Simulation summary

SrAu4Sb2 (R-3m) by r2SCAN -> formation energy per atom -0.37 eV/atom
wurtzite CdTe, sheared by +1.5% between the [0001] and [11-20] axes by r2SCAN -> hole conductivity effective mass (directional harmonic mean) 0.245 m0, E(ε) − E(0) 0.296 meV per atom, shear stress σs 0.173 GPa; vs measured: unstrained CdTe (zincblende, F-43m): hole mass = 0.63 m_e (300 K)
Al3B2Sb5 (I-4m2), (001)-plane biaxial strain: -3% by sX-LDA -> calculated direct band gap 0.510 eV
Cd2PCl (R3m) by PET-OMAD-S (machine-learned potential) -> lowest Γ-point phonon frequency excluding acoustic modes (imaginary reported as negative) 31.09 1/cm
intermetallic CrRh6Pt (P4/mmm) by PBEsol -> a 3.773 Å, c 7.553 Å, mass density 13.35 g/cm3, avg. NN distance rNN 2.631 Å
K2NiF4-type Ca2GeO4 (I4/mmm) by r2SCAN -> mean atomic volume 11.7 Å³/atom; vs measured: Ca2GeO4 (Pnma): volume = 14.46 Å³/atom (295 K, diffraction)
titanium iron boride TiFe2B4 (Immm), constrained to the TiIr2B4 lattice by r2SCAN -> net magnetic moment μ 0.69 Bohr magnetons per atom
alpha-oxygen (O), initially C2/c by HSE06+D3(BJ) -> mean atomic volume 18.8 Å³/atom